Calculated properties

## orthorhombic SZO (space group Pnma, no. 62)
r²SCAN results
volume: 14 Å³/atom
measured: volume = 13.79 Å³/atom (diffraction)

## Mn$_{5}$Rh(10$\bar{1}$0) surface (space group P$\bar{6}$2m, no. 189), t$_{film}$ = 11.3 Å
HSE results
density of states within about 0.2 eV of the Fermi level: 0.757 states/eV per atom

## TaCo$_{6}$Al$_{5}$ (space group Cmmm, no. 65)
GGA-PBEsol results
remark: without LO-TO splitting
highest zone-center phonon: 391 cm-1

## Ca2VO3 (space group C2/m), Ti substituting for V, 1 in 8
DSH results
calculated widest gap near the Fermi level: 2.701 eV
calculated gap between filled and empty levels: 2.701 eV
net spin moment of the cell: 1 μB
largest spin moment on one atom: 2.464 μB